Superconducting temperature: calculated and measured

### ZrHg3 (Pm-3m)
| source | value | notes |
|---|---|---|
| experiment | 3.28 K | - |
| PBEsol + spin-orbit coupling, by McMillan's formula | 0.94 K | calculated |
| r2SCAN, by McMillan's formula | 1.8 K | calculated |
| r2SCAN | 1.6 K | calculated |

### cubic Laves phase YPt2
| source | value | notes |
|---|---|---|
| experiment | 1.7 K | C15 |
| experiment | 1.57 K | C15 |
| anisotropic Eliashberg theory in PBEsol | 1.4 K | calculated |
| isotropic Eliashberg theory in PBEsol | 0.8 K | calculated |

### BaIr2P2 (I4/mmm)
| source | value | notes |
|---|---|---|
| experiment | 2.1 K | by resistivity and magnetisation, on a polycrystal |
| r2SCAN, by McMillan's formula | 2.7 K | calculated |
| anisotropic Eliashberg theory in PBEsol | 2 K | calculated |
| r2SCAN | 2.2 K | calculated |

### L12 YIn3
| source | value | notes |
|---|---|---|
| experiment | 0.825 K | by heat capacity, on a single crystal |
| experiment | 0.78 K | L1_2 |
| isotropic Eliashberg theory in r2SCAN | 1 K | calculated |
| r2SCAN | 0.97 K | calculated |
| r2SCAN, by McMillan's formula | 1.1 K | calculated |

### Th2Au (I4/mcm)
| source | value | notes |
|---|---|---|
| experiment | 3.08 K | - |
| isotropic Eliashberg theory in PBEsol | 3.4 K | calculated |
| anisotropic Eliashberg theory in PBEsol | 3.4 K | calculated |

### LaPt2B2C (I4/mmm)
| source | value | notes |
|---|---|---|
| experiment | 10 K | LuNi2B2C type |
| anisotropic Eliashberg theory in PBEsol | 7.1 K | calculated |
| isotropic Eliashberg theory in r2SCAN | 9.7 K | calculated |
| isotropic Eliashberg theory in PBEsol | 5.4 K | calculated |

### ThRh (Cmcm)
| source | value | notes |
|---|---|---|
| experiment | 0.36 K | B_f |
| r2SCAN | 0 K | calculated |
| PBEsol + spin-orbit coupling | 0 K | calculated |

### CaBe2Ge2-type YIr2Si2
| source | value | notes |
|---|---|---|
| experiment | 2.52 K | by heat capacity, on a polycrystal |
| anisotropic Eliashberg theory in r2SCAN | 2.1 K | calculated |
| isotropic Eliashberg theory in r2SCAN | 1.9 K | calculated |